First-principles data

CaCd3 (Pm-3m), (111) surface, 5.3 Å film; GGA-PBEsol; calculated band gap: 0.00 eV
C14 TaCo2 (P63/mmc), (10-10) surface, 8.3 Å film; PET-OMat-S (machine-learned potential); surface energy: 2.62 J/m²
orthorhombic Ti2CSi (Pmc2_1); PET-OMat-S (machine-learned potential); lowest optical phonon at the zone centre (negative if imaginary): 60.30 cm⁻¹
o-hafnium(IV) oxide(100) surface (Pca2_1), 5.3 Å film; revPBE; electron affinity: 2.89 eV [expt.: HfO2 (phase not stated): electron affinity = 2.7 eV]
nickel monosilicide (NiSi), (001)-cut slab, about 8 Å thick, with Pd for the outermost Ni; r2SCAN+SOC; calculated band gap: 0.00 eV
orthorhombic ordered Al0.5In0.5P0.5As0.5 (I2_12_12_1); GGA-PBEsol; energy of formation: -0.35 eV per atom
tetragonal CaCo2As2(101) surface (I4/mmm), 3.7 Å film; DFT-LDA; work function: 4.75 eV
Mn2NiAuSb2 (R3m); GGA-PBEsol; lattice constant a: 4.281 Å; lattice constant c: 21.33 Å
monoclinic silver orthovanadate (Ag3VO4) (C2/c); PET-OMat-S (machine-learned potential); volume: 15.3 Å³ per atom [expt.: volume = 14.58 Å³/atom (100 K, diffraction)]
rhombohedral ScGaAl2O6 (R3), point defect Va_Al[0] (site 1 of 2), 40-atom cell; HSE; calculated widest gap near the Fermi level: 4.599 eV; calculated gap between filled and empty levels: 1.045 eV; net spin moment of the cell: 3 μB; largest spin moment on one atom: 0.595 μB
scheelite-type lutetium vanadate(001) surface, 8.2 Å film; MACE-MPA-0+D3(BJ) (machine-learned potential); surface energy: 0.99 J/m²
Y2ScInN4 (R3m), (11-20) surface, 8.4 Å film; PET-MAD-S 1.6 (machine-learned potential); surface energy: 2.30 J/m²
monoclinic ordered ZrSi0.5Ge0.5O4 (C2), point defect Ge_Zr[0] (site 2 of 2), 24-atom cell; PBE0@PBE; calculated widest gap near the Fermi level: 4.609 eV; calculated gap between filled and empty levels: 4.609 eV
hcp aluminium(11-20) surface (P6_3/mmc), 4.3 Å film; PET-OMAD-S (machine-learned potential); surface energy: 1.12 J/m² [expt.: Al (phase not stated): mean surface energy = 1.08 J/m² (at melting point)]
trigonal MgZn2O3 (P3m1), point defect Va_O[0] (site 6 of 6), 48-atom cell; HSE06@PBE; calculated widest gap near the Fermi level: 1.607 eV; calculated gap between filled and empty levels: 1.607 eV [expt.: MgZn2O3 (alloy, P63mc): band gap = 3.99 eV (film, optical transmission)]
Li7AgAuN3 (R3m); GGA-PBEsol (remark: doubtful: it includes the strain energy of another functional's geometry); energy of mixing from Li7Ag2N3 and Li7Au2N3 in the R-3m structure: -1.971 meV/atom
tetragonal MnSnGe(100) surface (P4/nmm), 10.8 Å film; GGA-PBE (remark: not the ground state); net moment: 0.93 μB per atom
orthorhombic Ta3Zr3Sn2 (Pmm2); LAK (remark: doubtful: it includes the strain energy of another functional's geometry); energy of formation: -0.04 eV per atom
alpha-titanous chloride, 2D sheet, 1 layer; rev-vdW-DF2; calculated band gap: 0.00 eV
B2 CoFe (Pm-3m), (110) surface, 5.9 Å film; r²SCAN (remark: doubtful: it includes the strain energy of another functional's geometry); surface energy: 2.71 J/m²
HfTa2Nb2C5 (Cm), B substituting for C (next to 3 Nb and 3 Ta), 1 in 15; r²SCAN; substitution energy: 0.08 eV
ordered PtGe0.5Si0.5, (100)-cut slab, about 7 Å thick (on the ordered crystal's own axes); GGA-PBEsol; density of states within about 0.2 eV of the Fermi level: 0.409 states/eV per atom
triclinic ordered Si0.5Ge0.5 (P1), point defect Al_Si (site 6 of 6), 1 in 24; GGA-PBEsol (remark: doubtful: it includes the strain energy of another functional's geometry); substitution energy: 0.38 eV
trigonal In2AlPAs2(11-20) surface (P3m1), 8.4 Å film; revPBE; electron affinity: 3.80 eV